First-principles data

Sb₂S₂Se (R3̄m, #166), at a pressure of 1.5 GPa by rVV10 -> lowest optical phonon at the zone centre (negative if imaginary) 54.87 cm⁻¹
MnP-type iridium monosilicide (Pnma, #62) by GGA-PBEsol -> shear modulus (Hill average) 95.38 GPa, Young's modulus (Hill average) 252.2 GPa, Poisson's ratio (Hill average) 0.322, longitudinal speed of sound in a polycrystal 5.281 km/s, transverse speed of sound in a polycrystal 2.706 km/s, elastic Debye temperature 374.1 K
TiSnS2Se2 (Imm2) by GGA-PBEsol (remark: without LO-TO splitting) -> highest zone-center phonon frequency 343 cm⁻¹
silicon carbide (Pnnm, #58) by r²SCAN -> volume 11 Å³ per atom [observed: SiC (27-layer polytype, R3m): volume = 10.34 Å³/atom (diffraction)]
sodium (Im3̄m, #229) by rVV10 -> density of states within about 0.2 eV of the Fermi level 0.441 states/eV per atom, mean Fermi velocity 10.91 10⁵ m/s, Drude plasma energy (mean over directions) 6.195 eV, resistivity times mean free path, ρλ (mean over directions) 13.49 10⁻¹⁶ Ω m² [observed: plasma energy = 5.91 eV (from optical plasma edge, core polarisation neglected)]
ZrCoGe₂Si₂ (R3m, #160) by SevenNet-l3i5 (machine-learned potential) -> volume 17 Å³ per atom
MnPt8 (I4/mmm), +6.75% shear strain between [100] and [001] by v2-sregTM -> net magnetic moment 0.5 μB per atom
AlBP2 (R3m), +2.4% shear strain between [1-100] and [0001] by PBEsol on HSE06 bands + spin-orbit coupling (remark: doubtful) -> electron mobility at 300 K (mean over directions) 686.4 cm²/(V s), hole mobility at 300 K (mean over directions) 317.8 cm²/(V s)
AgCuCdGeS₄ (I4̄, #82) by PET-OMAD-S+D3(BJ) (machine-learned potential) -> shear modulus (Hill average) 19.66 GPa, Young's modulus (Hill average) 54.39 GPa, elastic constant C11 96.46 GPa, elastic constant C12 73.71 GPa, elastic constant C13 68.70 GPa, elastic constant C33 87.41 GPa
K2NiF4-type Ba₂ZrO₄, ε_biax = -3% in the (001) plane by GGA-PBEsol -> lowest optical phonon at the zone centre (negative if imaginary) 89.74 cm⁻¹, mean electronic relative permittivity 4.597, long-wavelength refractive index (mean over directions) 2.144, birefringence (extraordinary less ordinary index) 0.007
HfPdIn₂ (P4/mmm, #123) by rev-vdW-DF2 (remark: without LO-TO splitting) -> highest zone-center phonon frequency 162 cm⁻¹
NbCo2Zn (Fm-3m), -1.2% biaxial strain in the (001) plane by GGA-PBEsol -> density of states within about 0.2 eV of the Fermi level 0.731 states/eV per atom, mean Fermi velocity 2.157 10⁵ m/s, spin polarisation near the Fermi level 41.62 %, largest spin moment on one atom 0.480 μB, energy relative to the unstrained cell 1.933 meV/atom, mean in-plane stress, positive in tension -1.346 GPa
Rh3Al5 (P4mm) by PET-OMat-S (machine-learned potential) -> volume 15 Å³ per atom
KRbCu₂ZrTe₄ (P2, #3) by AM05 (remark: doubtful: it includes the strain energy of another functional's geometry) -> formation energy -0.7 eV per atom
Zn₃PI₃ (Pm, #6) by HSE -> calculated band gap 3.0 eV
Zr₂CuGe (P4/mmm, #123), lattice fixed to that of Ti₂CuGe by GGA-PBEsol (remark: without LO-TO splitting) -> highest zone-center phonon frequency 322 cm⁻¹
BeCd₂STe₂ (Cm, #8) by r²SCAN -> volume 27 Å³ per atom
CdHgO2 (R-3m) by DD-RSH-CAM -> calculated band gap 2.9 eV
HfFe₅ (F4̄3m, #216), at a pressure of 7.5 GPa by r2SCAN+rVV10 -> volume 13 Å³ per atom
Al₄NP₂As (Pm, #6) by SOGGA11 -> formation energy -0.7 eV per atom
As2Se3 (P-3m1), +1.6% biaxial strain in the (0001) plane by optB86b-vdW -> energy relative to the unstrained cell 4.133 meV/atom, mean in-plane stress, positive in tension 1.761 GPa
CaGe₂Al₂ (P4/nmm, #129) by r²SCAN -> formation energy -0.3 eV per atom
BaSrAs₂ (P6̄m2, #187), lattice fixed to that of BaCaAs₂ by LAK -> calculated smallest direct gap 1.041 eV
CuZnIn (F4̄3m, #216) by r²SCAN (remark: without LO-TO splitting) -> highest zone-center phonon frequency 183 cm⁻¹
BaZnSiGe₂ (I4mm, #107) by r²SCAN -> calculated band gap 0.0 eV
TaRhSn (F-43m), +1.5% biaxial strain in the (001) plane by WC -> calculated band gap 1.0 eV
magnesium cyanamide (R3̄m, #166) by sX-LDA -> calculated smallest direct gap 5.167 eV
VMoSi₃Ge (Cm, #8), ε_biax = +1.5% in the (100) plane by GGA-PBEsol -> density of states within about 0.2 eV of the Fermi level 0.367 states/eV per atom, energy relative to the unstrained cell 7.490 meV/atom, mean in-plane stress, positive in tension 5.890 GPa
SbNS₂F₆ (C2/m, #12) by HSE06+D3(BJ) -> volume 17 Å³ per atom
GaAlS2Se (Cm) by GGA-PBEsol -> lowest optical phonon at the zone centre (negative if imaginary) 83.22 cm⁻¹, mean electronic relative permittivity 6.124, long-wavelength refractive index (mean over directions) 2.475
SrAu₂AlSn (Imm2, #44) by GGA-PBEsol -> bulk modulus 70 GPa
LaCo₂B₂ (Fddd, #70) by r2SCAN+rVV10 (remark: doubtful: it includes the strain energy of another functional's geometry) -> formation energy -0.4 eV per atom